DFT results

Formula	Symmetry	System	experimental value	Functional	Remark	Result
Sc4InAl2N7	R3m	uniaxial strain ε = +0.75% along [1-100]	-	PBE	-	strain energy per atom 0.556 meV/atom; tension-positive uniaxial stress 2.313 GPa
ordered Cd0.5Zn0.5S0.5Se0.5	P3m1	-	Cd0.5Zn0.5S0.5Se0.5 (wurtzite, P63mc): band gap = 2.43 eV (film, 300 K, optical transmission)	GW (G0W0 from PBE)	-	theoretical energy gap 1.6 eV
cubic CaMoO3	-	-	-	PBEsol	doubtful	density of states within about 0.2 eV of the Fermi energy 0.342 states/eV per atom
HfSc3	P-6m2	-	-	LDA	-	lowest zone-centre optic mode frequency (negative when imaginary) 74.79 cm⁻¹
TiCoAl2	I4/mmm	-	-	WC	-	density of states within about 0.2 eV of the Fermi energy 0.803 states/eV per atom; Fermi velocity averaged over the Fermi surface 1.966 10⁵ m/s; spin polarisation near the Fermi level 67.59 %; largest single-site spin moment (m_max) 0.715 Bohr magnetons
In2NAs	P3m1	biaxial ε∥ = -1%, (10-10) plane	-	PBEsol	-	atomic volume 21 Å3/atom
Al2SiO5	Pnnm	-2.25% biaxial strain in the (001) plane	-	PBE	-	directionally averaged hole effective mass (harmonic mean) 3.268 m0; avg. in-plane stress (+ = tension) -6.327 GPa
YAgO2	P63/mmc	-	-	PBE	-	formation energy from the elements -2.3 eV atom⁻¹
ordered Hf0.75Zr0.25O2	P-42m	-	-	PBE	-	electron band mass 0.94 m0
Ti2CN	P-3m1	-	-	PBE	-	lowest zone-centre optic mode frequency (negative when imaginary) 233.7 cm⁻¹
InCu7O4	C2/m	biaxial ε∥ = +2.4%, (001) plane	-	PBE	-	atomic volume 15 Å3/atom
lead(IV) fluoride (PbF4)	-	ultrathin sheet	-	PBE	-	electron affinity χ 7.8 eV
Pb2SnZr3O9	P4/mmm	-	-	SevenNet-l3i5 (machine-learned potential)	-	formation energy from the elements -2.3 eV atom⁻¹
La2TiCoO6	Fm-3m	-	La2TiCoO6 (P21/c): ordered moment = 2.88 μB (for Co, 1.5 K, neutron powder diffraction)	PBEsol	-	density of states within about 0.2 eV of the Fermi energy 0.224 states/eV per atom; spin polarisation near the Fermi level 98.16 %; largest single-site spin moment (m_max) 0.876 Bohr magnetons
rutile TiO2	P42/mnm	+1.8% shear strain between [110] and [001]	unstrained TiO2 (rutile, P42/mnm): band gap = 3.05 eV	vdW-DF	-	theoretical energy gap 1.8 eV
ZrHfSiN	R3m	-	-	PET-MAD-S 1.6 (machine-learned potential)	-	atomic volume 15 Å3/atom